DFT results

PBEsol predicts that tetragonal K3VO4 (space group I-42m) ((001) in-plane biaxial strain of +2%) has a volume per atom of 20.0 Å3/atom. When unstrained K3VO4 (I-42m) is measured, the volume is 17.82 Å³/atom (diffraction).